Calculated properties

ZrRuCoGa [F-43m] / WC / mean density of states in a window of roughly ±0.2 eV centred on E$_{F}$ 0.148 states/eV per atom
TaCo2Al [Fm-3m], -2.25% biaxial strain in the (001) plane / DFT (LDA) / mean density of states in a window of roughly ±0.2 eV centred on E$_{F}$ 0.928 states/eV per atom / ⟨v$_{F}$⟩ 2.282 10⁵ m/s / spin polarization around the Fermi energy 10.40 % / highest spin magnetic moment among all atomic sites 0.419 Bohr magnetons [experimental value: unstrained TaCo2Al (Fm-3m): ordered moment 0.75 μB (for Co)]
CaCu2Ga3 [P6/mmm] / DFT-PBEsol / mean density of states in a window of roughly ±0.2 eV centred on E$_{F}$ 0.250 states/eV per atom / G$_{Hill}$ 55.19 GPa / Hill-averaged Young's modulus 136.3 GPa / elastic constant C$_{11}$ 143.5 GPa / elastic constant C$_{12}$ 48.56 GPa / elastic constant C$_{13}$ 48.64 GPa
TaFePtPd [I-4m2] / rVV10+SOC / mean density of states in a window of roughly ±0.2 eV centred on E$_{F}$ 1.069 states/eV per atom / highest spin magnetic moment among all atomic sites 2.029 Bohr magnetons / maximum absolute m$_{orb}$ over all atomic sites 0.081 Bohr magnetons
ordered Ti$_{0.25}$Zr$_{0.75}$ [P4/mmm], on the lattice of TiTa3 / DFT-HSE06 / mean density of states in a window of roughly ±0.2 eV centred on E$_{F}$ 1.086 states/eV per atom / ⟨v$_{F}$⟩ 4.310 10⁵ m/s
Zn$_{3}$Ba$_{2}$ [Immm] / DFT (LDA) (remark: doubtful: it relaxed to a cell whose proportions differ from the given one's by over 8%) / mean density of states in a window of roughly ±0.2 eV centred on E$_{F}$ 0.555 states/eV per atom
C49 TiSi2 [Cmcm] / AM05 / mean density of states in a window of roughly ±0.2 eV centred on E$_{F}$ 0.261 states/eV per atom
ZrMg2Ga [I4/mmm], on the lattice of ZrIn2Ga / DFT (LDA) / mean density of states in a window of roughly ±0.2 eV centred on E$_{F}$ 1.022 states/eV per atom / ⟨v$_{F}$⟩ 3.313 10⁵ m/s
VNbMoP3 [R3] / DFT-HSE06 / mean density of states in a window of roughly ±0.2 eV centred on E$_{F}$ 0.405 states/eV per atom
Ti$_{2}$TaHfN$_{2}$ [Pm] / WC / mean density of states in a window of roughly ±0.2 eV centred on E$_{F}$ 0.473 states/eV per atom
ζ′-SnAu$_{5}$, at 5 GPa / DFT-r2SCAN / mean density of states in a window of roughly ±0.2 eV centred on E$_{F}$ 0.255 states/eV per atom
Heusler Co$_{2}$MnSi, -1% biaxial strain in the (001) plane / DFT (LDA) / mean density of states in a window of roughly ±0.2 eV centred on E$_{F}$ 0.376 states/eV per atom / ⟨v$_{F}$⟩ 4.308 10⁵ m/s / spin polarization around the Fermi energy 61.37 % / highest spin magnetic moment among all atomic sites 2.807 Bohr magnetons [experimental value: unstrained Co2MnSi (L21, Fm-3m): ordered moment 3.6 μB (for Mn)]
GaPt$_{6}$Nb [P4/mmm] / BEEF-vdW / mean density of states in a window of roughly ±0.2 eV centred on E$_{F}$ 0.304 states/eV per atom
Al$_{2}$TaHf [Cmmm] / r²SCAN+rVV10 / mean density of states in a window of roughly ±0.2 eV centred on E$_{F}$ 0.520 states/eV per atom / ⟨v$_{F}$⟩ 5.416 10⁵ m/s
PtTiGe [P6$_{3}$mc] / SOGGA / mean density of states in a window of roughly ±0.2 eV centred on E$_{F}$ 0.342 states/eV per atom
Ta2CoAl3 [R-3m], +1% uniaxial strain along [11-20], other dimensions held / DFT-r2SCAN / mean density of states in a window of roughly ±0.2 eV centred on E$_{F}$ 0.756 states/eV per atom / strain energy 1.520 meV per atom / uniaxial tensile stress (negative in compression) 3.269 GPa
LaIrAu [P-6m2] / DFT-r2SCAN / mean density of states in a window of roughly ±0.2 eV centred on E$_{F}$ 0.967 states/eV per atom / ⟨v$_{F}$⟩ 2.685 10⁵ m/s / ħω_p (directional average) 3.328 eV / intraband plasma energy for polarisation parallel to the basal plane 3.520 eV / c-axis Drude plasma frequency 2.906 eV / product of resistivity and electron mean free path, averaged over directions 15.34 10⁻¹⁶ Ω m²
ZnPtRhHf [I-4m2] / DFT-r2SCAN / mean density of states in a window of roughly ±0.2 eV centred on E$_{F}$ 0.266 states/eV per atom / ⟨v$_{F}$⟩ 7.818 10⁵ m/s / ħω_p (directional average) 5.359 eV / intraband plasma energy for polarisation parallel to the basal plane 2.933 eV / c-axis Drude plasma frequency 8.303 eV / product of resistivity and electron mean free path, averaged over directions 14.12 10⁻¹⁶ Ω m²
InNi$_{2}$Mg [P6$_{3}$/mmc] / WC / mean density of states in a window of roughly ±0.2 eV centred on E$_{F}$ 0.609 states/eV per atom
D1a Ni$_{4}$W, +2.4% uniaxial strain along [110] / r²SCAN+SOC / mean density of states in a window of roughly ±0.2 eV centred on E$_{F}$ 0.840 states/eV per atom
Si4GeSn3 [R3m] / DFT (LDA) / mean density of states in a window of roughly ±0.2 eV centred on E$_{F}$ 0.194 states/eV per atom
NiLa$_{2}$Si [R3m], on the lattice of La2NiGa / r²SCAN+SOC / mean density of states in a window of roughly ±0.2 eV centred on E$_{F}$ 0.689 states/eV per atom / ⟨v$_{F}$⟩ 2.585 10⁵ m/s
Co$_{2}$FeVTa$_{2}$ [C2/m] / DFT-HSE06 / mean density of states in a window of roughly ±0.2 eV centred on E$_{F}$ 0.788 states/eV per atom
MgTaCu2 [Pmmm] / DFT (LDA) / mean density of states in a window of roughly ±0.2 eV centred on E$_{F}$ 0.594 states/eV per atom / ⟨v$_{F}$⟩ 5.646 10⁵ m/s
mercury(II) telluride [P6$_{3}$/mmc], on the lattice of PbTe / MS0 / mean density of states in a window of roughly ±0.2 eV centred on E$_{F}$ 0.605 states/eV per atom / ⟨v$_{F}$⟩ 4.908 10⁵ m/s
Ag$_{2}$Ba [P6/mmm] / r²SCAN+SOC / mean density of states in a window of roughly ±0.2 eV centred on E$_{F}$ 0.374 states/eV per atom / ⟨v$_{F}$⟩ 6.339 10⁵ m/s
PdGa2 [I4/mcm] / DFT-PBEsol / mean density of states in a window of roughly ±0.2 eV centred on E$_{F}$ 0.398 states/eV per atom
Ag$_{2}$Cu$_{3}$Ir [P-3m1] / r²SCAN+rVV10 / mean density of states in a window of roughly ±0.2 eV centred on E$_{F}$ 0.511 states/eV per atom
L10 PtV / DFT-PBEsol (remark: doubtful: the average over energy may be far from the value at the Fermi level itself, and can even change the other way) / mean density of states in a window of roughly ±0.2 eV centred on E$_{F}$ 0.676 states/eV per atom
Mo$_{4}$TiNb [Cmmm] / DFT-r2SCAN / mean density of states in a window of roughly ±0.2 eV centred on E$_{F}$ 0.561 states/eV per atom / ħω_p (directional average) 6.479 eV / product of resistivity and electron mean free path, averaged over directions 8.340 10⁻¹⁶ Ω m²
SnTiBa$_{2}$S$_{6}$ [Fm-3m] / mBEEF / mean density of states in a window of roughly ±0.2 eV centred on E$_{F}$ 0.190 states/eV per atom
NiZrSi [I4/mmm] / DFT-HSE06 / mean density of states in a window of roughly ±0.2 eV centred on E$_{F}$ 0.490 states/eV per atom